DFT results

When HfN (Fm-3m) is measured, the bulk modulus is 306 GPa (rock salt). According to HSE06, rock-salt hafnium(III) nitride has a K0 of 288 GPa.
Experimentally, K2Zn(CN)4 (Fd-3m) has a = 12.54 Å (spinel). At the r²SCAN0 level, K2Zn(CN)4 (Fd-3m) shows a lattice parameter a of 12.510 Å.
According to RPBE, dhcp lanthanum metal (P6₃/mmc) has a μ_spin(La) of 0.00 Bohr magnetons.
At the BLYP level, alpha-titanium aluminium carbide 312 (remark: the same as without the splitting, since it is a metal in BLYP) shows a maximum Gamma-point phonon wavenumber with the LO-TO correction of 628 1/cm.
At the HSE06 level, chalcopyrite copper gallium ditelluride shows a cell volume per atom of 27.6 Å³ per atom.
In the lab, BaIn2O4 (P21/c) shows a volume of 14.68 Å³/atom (diffraction). At the SCAN level, BaIn₂O₄ (P2₁/c) shows a cell volume per atom of 14.7 Å³ per atom.
According to r²SCAN, K₃Ta₂AsS₁₁ (Cc) has a lattice parameter a of 14.447 Å, a lattice parameter b of 12.693 Å, a c lattice constant of 9.616 Å and a lattice parameter β of 99.75 deg.
Measurements on RbI (Fm-3m) find a cohesive energy of 123.6 kcal/mol, or 2.68 eV per atom. At the r²SCAN level, B1 rubidium iodide shows a cohesive energy per atom of 2.73 eV per atom.
Experiment gives GaN (F-43m) a zone-centre TO phonon of 555 cm⁻¹ (zincblende, 298 K, Raman). At the vdW-DF3-opt2 level, zinc-blende gallium mononitride (F4̄3m) shows a zone-center TO phonon frequency of 529 1/cm.
In experiments on Ba3ZnSb2O9 (P63/mmc), a = 5.854, c = 14.45 Å (diffraction). According to BLYP, 6H-perovskite Ba₃ZnSb₂O₉ has a lattice parameter a of 6.006 Å and a c lattice constant of 14.871 Å.
When SnNb2O6 (C2/c) is measured, the optical gap is 2.3 eV (powder, diffuse reflectance). At the revPBE level, SnNb2O6 (C2/c) shows a calculated bandgap of 2.00 eV.
Experiment gives La2O2(SO4) (C2/c) a = 14.349, b = 4.285, c = 8.386 Å (powder, neutron and X-ray diffraction, on the paper's own axes). According to r²SCAN, La2O2(SO4) (C2/c) has a lattice parameter a of 14.406 Å, a lattice parameter b of 4.284 Å, a c lattice constant of 8.384 Å and a lattice parameter β of 107.04 deg.
As measured, Tl2O3 (Ia-3) has a formation enthalpy of -390.6 kJ/mol (298 K). At the rev-vdW-DF2 level, avicennite (dithallium trioxide) shows a heat of formation of -0.75 eV per atom.
In the lab, AlAs (F-43m) shows a bulk modulus of 77 GPa (zincblende). According to PET-MAD, Reuss's bound at 300 K, on a structure that the potential relaxed and DFT didn't, zinc-blende aluminium arsenide has a K0 of 67 GPa.
Measurements on KTaO3 (Pm-3m) find a bulk modulus of 230 GPa. At the LDA level, potassium metatantalate (KTaO₃) (Pm3̄m) shows a K0 of 218 GPa.
At the PBE level, SmPd2Al3 (P6/mmm) shows a longitudinal sound speed of 5.31 km s⁻¹, a shear wave velocity of 2.97 km s⁻¹ and a ΘD of 374 K.
In the lab, CaMg2 (P63/mmc) shows a volume of 28.74 Å³/atom (293 K, diffraction). According to OFR2, CaMg2 (P63/mmc) has a cell volume per atom of 27.4 Å³ per atom.
At the rev-vdW-DF2 level, GdPdBi (F4̄3m) shows a heat of formation of -0.94 eV per atom.
At the revTPSS level, InNbO4 (P2/c) shows a calculated bandgap of 3.33 eV.
Experimentally, ZnGa2S4 (I-4) has a = 5.274, c = 10.44 Å (thiogallate). At the BLYP level, defect chalcopyrite zinc gallium sulfide shows a lattice parameter a of 5.489 Å and a c lattice constant of 10.709 Å.
According to PBE, BaGa2Si2O8 (C2/c) has a lattice parameter a of 13.646 Å, a lattice parameter b of 13.397 Å, a c lattice constant of 8.833 Å and a lattice parameter β of 100.74 deg.
In the lab, Re2Al (I4/mmm) shows a = 2.98, c = 9.58 Å (powder). At the r²SCAN0 level, Re₂Al (I4/mmm) shows a lattice parameter a of 2.977 Å and a c lattice constant of 9.446 Å.
In the lab, BaTm2CuO5 (Pnma) shows a volume of 13.28 Å³/atom (diffraction). According to HSEsol, green phase BaTm₂CuO₅ has a cell volume per atom of 12.8 Å³ per atom.
In experiments on Li2Se (Fm-3m), a = 6.017 Å (antifluorite). At the PBE+D3 level, antifluorite Li2Se (Fm-3m) shows a lattice parameter a of 5.857 Å.